r2SCAN run on ZnGeTe (P3m1) finished: mean atomic volume = 22.5 Å³/atom
PET-OMAD-S (machine-learned potential) run on Cs4RbCuSb2 (R-3m) finished: mean atomic volume = 41.8 Å³/atom
Stillinger-Weber (force field) run on HgZn4STe4 (Cm) finished: mean atomic volume = 27.3 Å³/atom
rev-vdW-DF2 run on Cu2VSeS3 (Cm) finished: mean atomic volume = 20.9 Å³/atom
r2SCAN run on Y5Mo2S12 (C2/m) finished: mean atomic volume = 22.8 Å³/atom
PET-OMat-S (machine-learned potential) run on CeYAg4In2 (P4/mmm) finished: mean atomic volume = 22.1 Å³/atom
PBEsol run on AuInBi (P6_3mc) finished: mean atomic volume = 26.0 Å³/atom
r2SCAN run on CaAgGe2 (P2_1/m) finished: mean atomic volume = 21.2 Å³/atom
SCAN+rVV10 run on Ta2CrS6 (P-31m) finished: mean atomic volume = 19.5 Å³/atom
LDA run on BaCaRh6Ge4 (P6/mmm) finished: mean atomic volume = 17.0 Å³/atom
HSE06 run on LaBiO4 (C2/c) finished: mean atomic volume = 14.7 Å³/atom
r2SCAN run on TlCdSb (Pnma) finished: mean atomic volume = 29.5 Å³/atom; vs measured: volume = 28.34 Å³/atom (diffraction)
r2SCAN run on KMnCl3 (P21/m) (remark: not the ground state) finished: mean atomic volume = 30.8 Å³/atom
PBEsol run on Ba2LiAgCu2As4 (P-4m2) finished: mean atomic volume = 20.3 Å³/atom
EAM (force field) run on CoNiCuAl2 (P3m1) finished: mean atomic volume = 14.9 Å³/atom
HSE06 run on YCr2CoC (P4/mmm) (remark: doubtful: it relaxed to a cell whose proportions differ from the given one's by over 8%) finished: mean atomic volume = 14.9 Å³/atom
r2SCAN run on Au8Ag3Ga2 (Cmmm) finished: mean atomic volume = 18.8 Å³/atom
PBEsol run on Ti4SiN2 (Cmcm) finished: mean atomic volume = 11.9 Å³/atom
PET-OMat-S+D3(BJ) (machine-learned potential) run on HfVSnS6 (Cm) finished: mean atomic volume = 20.3 Å³/atom
PET-MAD-S 1.6 (machine-learned potential) run on MgZrRh (Pnma) finished: mean atomic volume = 18.0 Å³/atom
HSE06 run on AuGaGeSe4 (C2) finished: mean atomic volume = 25.1 Å³/atom
HSE06 run on CsHg2GaSe4 (I222) finished: mean atomic volume = 34.2 Å³/atom
MACE-MPA-0 (machine-learned potential) run on YScAlN3 (Cm) finished: mean atomic volume = 12.0 Å³/atom
r2SCAN run on Y5MoWS12 (C2) finished: mean atomic volume = 22.8 Å³/atom
r2SCAN run on Nb2TaW6 (C2/m) finished: mean atomic volume = 16.5 Å³/atom
HSE06 run on Co6Fe3Al2In (Immm) finished: mean atomic volume = 12.5 Å³/atom
r2SCAN run on Sr3ZnIn (Cmcm) finished: mean atomic volume = 36.4 Å³/atom
r2SCAN run on RbK2Cl3 (Immm) finished: mean atomic volume = 32.8 Å³/atom
r2SCAN run on Sn2CdS3 (I4/mmm) finished: mean atomic volume = 23.8 Å³/atom
PBEsol run on ZrFeNi3Pd (R3m) finished: mean atomic volume = 13.3 Å³/atom
r2SCAN run on TiTa2C2 (C2/c) finished: mean atomic volume = 12.7 Å³/atom
PBEsol run on Ac4Cd4As3PO4 (I4mm) finished: mean atomic volume = 21.1 Å³/atom